Calculated properties

face-centered cubic Pd / DFT (PBEsol) / average volume per atom 14.7 Å³/atom; vs experimental value: volume = 14.71 Å³/atom (diffraction)
PbSrZr2O6 in Cmmm / DFT (LDA) (remark: doubtful: it includes the strain energy of another functional's geometry) / formation energy from the elements -3.22 eV per atom
hexagonal close-packed Re, (0001) biaxial strain, ε = -0.75% / DFT (LDA) (remark: doubtful) / average Fermi velocity 5.597 10⁵ m/s
Na4MnFe3O8 in P2/m / PBE+U / formation energy from the elements -1.85 eV per atom
IrNi3SiGe3 in Pm, #6 / MACE-MPA-0 (machine-learned potential) / average volume per atom 13.9 Å³/atom
TaMoS4 in Pm, #6 / DFT (r2SCAN) (remark: doubtful: it includes the strain energy of another functional's geometry) / formation energy from the elements -1.10 eV per atom
TiPtS2Se2 in C2/m, #12 / rVV10 / volumetric mass density 6.003 g/cm3 / average nearest-neighbor distance 2.494 Å / cell parameter a 13.12 Å / lattice parameter b 3.600 Å / c lattice constant 6.081 Å / conventional unit cell angle β 116.4 degrees
24R-SiC, (0001) biaxial strain, ε = +1% / MACE-MPA-0 (machine-learned potential) / strain energy 3.724 meV per atom / average of the two in-plane principal stresses (tension taken as positive) 5.571 GPa
tetragonal Ta in P4_2/mnm, #136, (001) biaxial strain, ε = -1% / SevenNet-0 (machine-learned potential) / strain energy 2.261 meV per atom / average of the two in-plane principal stresses (tension taken as positive) -1.955 GPa
TaNbO5 in Pm, #6 / DFT (PBE) (remark: doubtful) / hole effective mass (harmonic mean over directions) 2.255 m_0
ZrPtS4 in P2/m / GW (G0W0@PBE) / computed VBM–CBM gap 1.24 eV
Cr3BTeO9 in P6_3, #173 / DFT (r2SCAN) / computed E_CBM − E_VBM over the mesh k-points only (may exceed the true E_g, taken as 0 if below 0.1 eV) 1.78 eV